First-principles data

Task: estimate the PET-OMat-S (machine-learned potential) result for Mn3Ge (#223).
Answer: B0 157 GPa
In the lab, Mn3Ge (hexagonal kagome, antiferromagnetic, P63/mmc) shows a bulk modulus of 65.9 GPa (single crystal, 300 K, resonant ultrasound spectroscopy).